Simulation summary

MgSiO3 (Imm2) (started as Imm2) was studied in MS2, where its energy of formation equals -2.76 eV per atom. When MgSiO3 (enstatite, Pbca) is measured, the formation enthalpy is -1550 kJ/mol, or -3.2129 eV/atom (298 K). An ultrathin sheet of SnSO4 (+1% biaxial strain in its plane) was studied in PBEsol, where its ionization potential equals 7.94 eV. Within PBEsol, GaIn3PAs3 (Pmm2, No. 25) (-0.75% uniaxial strain along [100]) is found to have a longest distance from Ga to its first shell of neighbours of 2.490 Å and a mean transverse strain of 0.206 %. Within PET-MAD-S 1.6+D3(BJ) (machine-learned potential), beta-Ge3N4 is found to have an energy of formation of -0.24 eV per atom. Experimentally, Ge3N4 (phase not stated) has a formation enthalpy of -61.9 kJ/mol (298 K). intermetallic RuFe6 (C2/m, No. 12) (+3% uniaxial strain along [010], other dimensions held) was studied in LDA, where its net moment equals 2.06 μB per atom. GeSi2 (I-4m2, No. 119) was studied in LDA (remark: without LO-TO splitting), where its top optical phonon equals 481 cm⁻¹. Within PBEsol, tetragonal BaTiO3 (P4mm) (+2% biaxial strain in the (001) plane) is found to have an energy relative to the unstrained cell of 8.978 meV/atom and a mean in-plane stress, positive in tension of 5.785 GPa. intermetallic Ni5AuZn6 (Pmmm, No. 47) (+1% biaxial strain in the (100) plane) was studied in PBEsol, where its lattice constant a equals 3.335 Å, its lattice constant b equals 5.409 Å, its lattice constant c equals 8.117 Å, its density equals 10.01 g/cm³, its mean distance to the nearest neighbour equals 2.508 Å and its shortest distance from Zn to its first shell of neighbours equals 2.476 Å. Within PET-OMat-S (machine-learned potential), La2NiO4 (lanthanum nickel oxide) (Fmmm, No. 69) (-1.2% biaxial strain in the (110) plane) is found to have a volume of 13.6 Å³ per atom. Measurements on unstrained La2NiO4 (Cmce) find a volume of 13.44 Å³/atom (diffraction). Within EAM (force field), intermetallic Co2PtPd3Ni6 (Pmm2, No. 25) is found to have a bulk modulus of 177 GPa. MgZnSSe (Pmm2) (+2% uniaxial strain along [001], other dimensions held) was studied in GLLB-SC, where its mean electron mass equals 0.22 electron masses. Within B3LYP, LiCl (I4/mmm) is found to have a calculated band gap of 7.35 eV. Experiment gives LiCl (Fm-3m) a band gap of 9.4 eV.